Simulation summary

formula; symmetry; system; method; remark; theoretical minimum direct band gap [eV]; experiment
tetragonal Pb3O4 (lead oxide); #135; geometry: r2SCAN; QSGW; -; 3.28; -
orthorhombic BaV2O5(SeO3); #62; geometry: r2SCAN; HSE; -; 3.32; band gap 2.13 eV (powder, UV-vis diffuse reflectance)
orthorhombic CsTbCdSe3 (cesium terbium cadmium selenide); #63; -; AM05; 4f levels left out; 2.12; band gap 2.67 eV (single crystal, (010) face)
eulytite-type Bi4Ge3O12; -; geometry: r2SCAN; HSE06 with spin-orbit coupling; -; 4.52; band gap 4.1 eV (eulytite, 298 K, approximate)